DFT results

Crystal  Space group  Case  Functional  Remark  Result  measured
Bi2 Ga1 Sb1 Te6  -  freestanding sheet  hybrid DFT (HSE06)  -  theoretical occupied-unoccupied gap 0.646 eV  -
Al4 As1 Ga2 N5  No. 8  -  HSEsol  -  density of states within about 0.4 eV of the Fermi energy 0.021 states/eV per atom  -
Br6 Pb2 Sr1  No. 12  -  r2SCAN+rVV10  -  theoretical energy gap 2.84 eV  -
Ag2 Se4 Zn1 Zr1  No. 42  -  MN15  -  theoretical energy gap 3.37 eV  -
Ir1 Si2 Y2  No. 12  Mn_Ir defect, substitution level 1/6  DFT-LDA  -  density of states within about 0.4 eV of the Fermi energy 0.622 states/eV per atom  -
Ni2MnIn  Fm-3m  -  CHGNet 0.3.0 (machine-learned potential)  -  cell volume per atom 13.9 A^3/atom  volume 14.01 Å³/atom (diffraction)
MgAg2SiSSe3  Cm  Cl substituting for Se (site 1 of 2), 1 in 12  r2SCAN+D3(BJ)-ATM  -  total magnetic moment per cell 1 μ_B; maximum local spin moment 0.258 μ_B  -
Hf2 N1 Ti2  No. 65  -  DFT (PBEsol)  doubtful: it relaxed to a cell whose proportions differ from the given one's by over 8%  formation energy -0.79 eV atom⁻¹  -